Calculated properties

Calculations on GaIrFe6 in R-3m with WC yield a net magnetic moment of 1.91 μB/atom.
Calculations on CrZn2O4 in C2/c (on the lattice of Zn2WO4) with r2SCAN meta-GGA yield a net magnetic moment of 0.29 μB/atom.
With DFT (PBEsol), we obtain for PtNi in Pmma a net magnetic moment of 0.50 μB/atom. In the lab, PtNi (disordered, Fm-3m) shows a saturation moment per atom of 0.25 μB (disordered, vibrating sample magnetometer).
Calculations on PtCo6Ge4 in P3m1 (+3% biaxial strain in the (0001) plane, other dimensions held) with HSE06 hybrid DFT (remark: doubtful: this method may have relaxed the cell to another structure than the given one) yield a net magnetic moment of 0.90 μB/atom.
With SOGGA, we obtain for ordered Ba0.5Ca0.5CoO4 in C2 (on the lattice of BaCaIr2O8) a net magnetic moment of 0.17 μB/atom.
With r2SCAN meta-GGA, we obtain for Pb4Fe in P4/mcc a net magnetic moment of 0.50 μB/atom.
With DFT (PBEsol), we obtain for NiPtCo2 in Amm2 (-3% biaxial strain in the (100) plane) a net magnetic moment of 1.15 μB/atom.
With SCAN, we obtain for delafossite CuFeO2 in R-3m a net magnetic moment of 1.25 μB/atom. Measurements on CuFeO2 (R-3m) find a saturation moment per atom of 1.25 μB (delafossite, rhombohedral, powder, in a saturating field, 8 K, pulsed-field magnetization).
With DFT (PBEsol), we obtain for γ′-Co4N a net magnetic moment of 1.24 μB/atom.
Calculations on CoCdF5 in Immm (spins alternating (110) planes) with r2SCAN meta-GGA yield a net magnetic moment of 0.00 μB/atom.
Calculations on Sn2MoS2Se4 in C2/m with LAK yield a net magnetic moment of 0.22 μB/atom.
Calculations on WVSSe2Te in P3m1 (on the lattice of WMoSSe2Te) with rev-vdW-DF2 yield a net magnetic moment of 0.13 μB/atom.
With EV93, we obtain for Mn3Ge in P63/mmc a net magnetic moment of 1.21 μB/atom. In experiments on Mn3Ge (D0_22, I4/mmm), the saturation moment per atom is 0.23 μB (298 K, composition Mn3.4Ge).
Calculations on Ni5Fe in Pmmm with DFT (PBEsol) yield a net magnetic moment of 0.95 μB/atom.
With AM05+SOC, we obtain for FePdNi in C2/m a net magnetic moment of 1.25 μB/atom.
With r2SCAN meta-GGA, we obtain for ZnMn3C2 in P63/mmc (spins ferromagnetic) a net magnetic moment of 1.20 μB/atom.
Calculations on CoRu3MoTi3 in P4mm with HSEsol yield a net magnetic moment of 0.30 μB/atom.
With r2SCAN meta-GGA, we obtain for FeY2C2 in C2/m (-1.5% biaxial strain in the (001) plane) a net magnetic moment of 0.23 μB/atom.
With HSE06 hybrid DFT, we obtain for Mn2Ag2ZnO6 in R-3 a net magnetic moment of 0.55 μB/atom.
With DFT (PBEsol), we obtain for TlNp3 in Pm-3m a net magnetic moment of 3.05 μB/atom.
With r2SCAN meta-GGA, we obtain for NiPtFe3Mn in Pmm2 (at 2.5 GPa) a net magnetic moment of 2.26 μB/atom.
Calculations on Al2NiIr2CoHf2 in P-4m2 with DFT (PBEsol) yield a net magnetic moment of 0.13 μB/atom.
Calculations on Ag2PdPtFe6 in P4mm with r2SCAN meta-GGA yield a net magnetic moment of 1.87 μB/atom.
With rev-vdW-DF2, we obtain for ordered VWS3.5Te0.5 in P3m1 (on the lattice of Nb2W2S7Te) a net magnetic moment of 0.13 μB/atom.
With DFT-LDA, we obtain for Al4Cu2CoTa in P4/mmm a net magnetic moment of 0.00 μB/atom.
Calculations on Fe7Si2O12 in C2/c with DFT (PBEsol) yield a net magnetic moment of 1.43 μB/atom.
With HSE06+D3(BJ), we obtain for C10H2CuF12O4 in P-1 (at 1 GPa) a net magnetic moment of 0.03 μB/atom.
With B3LYP, we obtain for PrSCl in P4/nmm (+3.6% shear strain between [110] and [001]) a net magnetic moment of 0.67 μB/atom.
With BEEF-vdW, we obtain for Ni2Co2Ir in P4/n a net magnetic moment of 1.05 μB/atom.
Calculations on In4Cr2Ca in I4/mmm with r2SCAN+rVV10 (remark: not the ground state) yield a net magnetic moment of 1.06 μB/atom.
Calculations on C10H8Cl2CuI2N2 in P-1 (+1% uniaxial strain along [100]) with r2SCAN-L yield a net magnetic moment of 0.04 μB/atom.
Calculations on CsK2MnSe4 in I-42m (spins up-up-down) with DFT (PBEsol) yield a net magnetic moment of 0.08 μB/atom.